DFT results

Calculations on ordered In0.4Al0.6N (R-3m) (at 5 gigapascals) with PET-OMat-S (machine-learned potential) yield a direction-averaged lattice contribution to the thermal conductivity at 300 K of 10.53 W/(m·K), a phonon thermal conductivity κph in the plane normal to c at 300 K of 11.95 W/(m·K), a lattice contribution to the c-axis thermal conductivity at 300 K of 7.675 W/(m·K) and an isotropic average of the lattice thermal conductivity tensor at 300 K in the absence of isotopic disorder of 10.54 W/(m·K). Calculations on half-Heusler TiPdGe ((110) plane strained biaxially by -1.5%) with PET-OMat-S (machine-learned potential) yield a frequency of the lowest Γ-point optical mode (negative values denote imaginary frequencies) of 202.8 cm⁻¹. Calculations on Hf1 Ir1 Nb1 Ta1 (F-43m) with SevenNet-l3i5 (machine-learned potential) (remark: without LO-TO splitting) yield a highest optical phonon frequency at Γ of 168 cm⁻¹. With SevenNet-0+D3(BJ) (machine-learned potential), we obtain for LiAg3TiSe2S2 (Cmm2) a maximum zone-centre phonon frequency ω_max of the modelled cell of 362.7 cm⁻¹. Calculations on BaGa2Te4 (Cccm) with HSE06 yield a unit-cell parameter a of 6.787 Å, a b-axis lattice constant of 12.15 Å, a lattice parameter c of 12.21 Å, a D_calc of 5.193 g/cm^3, a nearest-neighbor distance averaged over all atoms of 2.770 Å and an average nearest-neighbor distance around Te (CN = 2) of 2.642 Å. With PBEsol, we obtain for A15 V3Ir (uniaxial strain ε = +1.5% along [001]) a volume per atom of 13.3 Å^3/atom. Experiment gives unstrained V3Ir (Pm-3n) a volume of 13.70 Å³/atom (diffraction). With LDA, we obtain for Al1 Bi1 Se1 (P21/m) (uniaxial strain ε = -2.4% along [010]) a volume per atom of 28.1 Å^3/atom. Calculations on Na2Fe2OTe2 (I4/mmm) (on the lattice of Na2Fe2OSe2) with LDA yield a DOS within ~0.2 eV of EF of 0.946 states/eV per atom, a spin polarisation in the vicinity of the Fermi level of -23.83 % and a maximum site-projected spin moment of 2.722 Bohr magnetons. Calculations on F6 Os1 Rb1 (R-3m) with r2SCAN (remark: without LO-TO splitting) yield a highest optical phonon frequency at Γ of 680 cm⁻¹. Calculations on Al1 N1 (P42/mnm) with PBEsol (remark: without LO-TO splitting) yield a highest optical phonon frequency at Γ of 806 cm⁻¹. Experiment gives Al1 N1 (F-43m) a highest zone-centre phonon of 646 cm⁻¹ (film, infrared spectroscopic ellipsometry). Calculations on Bi1 Lu1 O3 (R3c) with GAM yield a mean clamped-ion dielectric constant of 5.067, a directionally averaged long-wavelength refractive index of 2.251 and an optical birefringence (extraordinary minus ordinary) of -0.039. Calculations on KLaTi2O6 (C2/m) (-2% uniaxial strain along [010]) with MACE-MPA-0 (machine-learned potential) yield a volume per atom of 17.1 Å^3/atom.